Calculated properties

LaBi (Fm-3m) by DFT-r2SCAN -> bulk modulus 51 GPa [experiment: bulk modulus = 52 GPa (rock salt (B1), powder, high-pressure synchrotron XRD)]
MgVCrCuZnSn (Cmcm) by DFT-r2SCAN -> density 6.27 g/cm³, energy above competing phases 103 meV/atom, cohesive energy 3.14 eV/atom, states at Fermi level 0.48 per eV per atom
KNa2Sc2TiSe6 (P-1) by DFT-r2SCAN -> formation energy -1.70 eV/atom
Si3BC3S (P-3m1) by derived from diffusion Monte Carlo on cohesion (with LDA's fixed nodes) and from the RPA on formation and cohesion (on r²SCAN's orbitals) -> shortfall of the RPA's cohesive energy 0.35 eV per atom
Sr2LaScO5 (P21/c) by DFT-r2SCAN -> volume 16.3 Å³/atom
thallium bismuth telluride Tl9BiTe6 (I4/m), (301) slab by r²SCAN+rVV10 -> surface energy 0.38 J/m2
zinc indium oxide Zn3In2O4 (P-3m1) by DFT-r2SCAN -> formation energy -1.42 eV/atom
zinc nickel telluride Zn3NiTe5 (Pm), non-spin-polarized by r²SCAN+rVV10 -> volume 26.8 Å³/atom